Simulation summary

SnSi₂O₆ (C222)
functional: DFT-PBE
remark: doubtful
reciprocal of the direction-averaged inverse hole effective mass: 1.884 m₀

RuCoNiSi6 (I4mm)
functional: DFT-PBEsol
a: 3.790 Å
cell parameter along the c axis: 16.75 Å
crystallographic density Dx: 5.346 g/cm3
mean nearest-neighbor separation: 2.322 Å

ordered SnS₀.₅Se₀.₅ (P4/nmm), same cell size and shape as Pb₂SSe
functional: DFT-r2SCAN
remark: doubtful: a control may not isolate what it is meant to, or may not be quite as described
computed Eg: 0.57 eV

GeY2Sb2Te7 (P3m1), +1.5% biaxial strain in the (0001) plane
functional: rev-vdW-DF2
cell volume per atom: 32.6 Å³ per atom

Rb₂ScAgCl₆ (P4/mmm)
functional: DFT-PBEsol
crystallographic density Dx: 3.277 g/cm3
mean nearest-neighbor separation: 2.696 Å
a: 7.356 Å
cell parameter along the c axis: 5.025 Å
mean bond length between the Rb site and its 12 nearest neighbours: 3.639 Å

Ga2Al3SbAs4 (I-4m2)
functional: DFT-PBEsol
electron effective mass m*: 0.08 m₀

Hf2VC3 (C2/m)
functional: DFT-PBE
cell volume per atom: 11.3 Å³ per atom

PdNi₃Si₈ (Cmmm)
functional: MACE-MPA-0 (machine-learned potential)
E_f: -0.29 eV/atom

IrCo (R3̄m)
functional: DFT-PBEsol
remark: not the ground state; doubtful
density of states within about 0.2 eV of the Fermi energy: 1.382 states/eV per atom

PtCu₂Al₆ (P3̄m1)
functional: PET-OMat-S (machine-learned potential)
cell volume per atom: 16.6 Å³ per atom

hexagonal close-packed Pd
functional: GFN1-xTB (tight binding)
cell volume per atom: 15.9 Å³ per atom
measured: Pd (Fm-3m): volume = 14.71 Å³/atom (diffraction)

MoSeTe (P2₁/m), under biaxial strain of -0.8% in the (001) plane
functional: PBE+D3(BJ)
cell volume per atom: 22.2 Å³ per atom